Simulation summary

Compound & Space group & Case & Theory & Remark & Result & experiment \\
\hline
SrMg2O3 & Immm & - & DFT (r2SCAN) & - & computed band gap 4.09 eV & - \\
TeSO & P1, no. 1 & - & r²SCAN+rVV10 & - & formation energy -0.54 eV per atom & - \\
Sr3NiO5 & P-1 & - & r²SCAN+U & - & magnetic moment 0.00 μB per atom & - \\
Mn$_{3}$Nb$_{3}$C & I4$_{1}$md, no. 109 & - & DFT (r2SCAN) & - & bulk modulus 149 GPa & - \\
Ti$_{3}$Li$_{2}$Sb$_{2}$Te$_{2}$ & P-3m1, no. 164 & double counting: fixed, bands: r2scan, kelvin: 600 & r²SCAN+DMFT at 600 K with a fixed double counting, paramagnetic & - & paramagnet's gap by DMFT 0.0 eV; paramagnet's largest lasting local moment along one axis by DMFT 0.94 μB; largest instantaneous local moment along one axis by DMFT 1.77 μB & - \\
Mg$_{2}$Ag$_{2}$SiO$_{5}$ & Ama2, no. 40 & - & DFT (r2SCAN) & - & computed band gap 0.63 eV & - \\
InSbO3 & Pccn & - & r²SCAN+rVV10 & - & formation energy -1.64 eV per atom & - \\
PtCu$_{2}$Si & P2$_{1}$/m, no. 11 & - & DFT (r2SCAN) & - & volume 13.2 Å³ per atom & - \\
BiCu4O3 & P21/c & - & r²SCAN+rVV10 & - & magnetic moment 0.00 μB per atom & - \\
ZnAl3O5 & P6322 & - & DFT (r2SCAN) & - & volume 10.4 Å³ per atom & - \\
BiSr$_{4}$O$_{7}$ & P2$_{1}$, no. 4 & - & DFT (r2SCAN) & the magnetic order is undecided & largest atomic moment 0.80 μB; magnetisation 0.06 T; lead of parallel spins over the best other order 0.0 meV per magnetic atom & - \\
In$_{3}$AgCu$_{2}$ & Pmma, no. 51 & - & DFT (r2SCAN) & - & computed band gap 0.00 eV & - \\
GaZn$_{5}$Mn$_{4}$ & P4/m, no. 83 & - & DFT (r2SCAN) & - & volume 14.2 Å³ per atom & - \\
BiAlSe2F4 & P3 & - & r²SCAN+rVV10 & - & magnetic moment 0.00 μB per atom & - \\
GaCr & R-3m, no. 166 & - & DFT (r2SCAN) & - & volume 14.9 Å³ per atom & volume = 13.78 Å³/atom (diffraction) \\
Cu2MoO5 & I41/a & - & r²SCAN+U & - & shear modulus 35 GPa; Young's modulus 95 GPa & - \\
Ni$_{2}$NbHf & P2$_{1}$/m, no. 11 & - & DFT (r2SCAN) & - & volume 15.2 Å³ per atom & - \\
wurtzite InP & P63mc & - & r²SCAN+rVV10 & - & density 4.75 g/cm³; energy above competing phases -247 meV/atom; cohesive energy 3.44 eV/atom & InP (F-43m): cohesive energy = 630 kJ/mol (heats of formation); InP (zincblende, F-43m): density = 4810 kg/m³ (298 K) \\
CuAl2B2 & P4/mbm & - & DFT (PBEsol) & - & formation energy 0.07 eV per atom & - \\
Fe3CoAl4 & P4/mmm & - & DFT (r2SCAN) & - & computed band gap 0.00 eV & - \\
Zn2InO4 & C2/m & - & DFT (r2SCAN) & - & volume 12.3 Å³ per atom & - \\
Ti3CrO & Pm-3m & j: 0.55, double counting: fixed, bands: pbesol, kelvin: 600 & PBEsol+DMFT at 600 K with J = 0.55 eV and a fixed double counting & - & magnetic ions' share of the states at the poorer edge of the gap by DMFT, taken as 0 if there is no gap or a wide band sets it 0.00 % & - \\
Ga$_{6}$FeLa & P4/mmm, no. 123 & - & DFT (r2SCAN) & - & shear modulus 30 GPa; Young's modulus 80 GPa & - \\
Sn$_{3}$Pd$_{4}$Mn$_{5}$ & I4/mmm, no. 139 & - & DFT (r2SCAN) & - & bulk modulus 111 GPa & - \\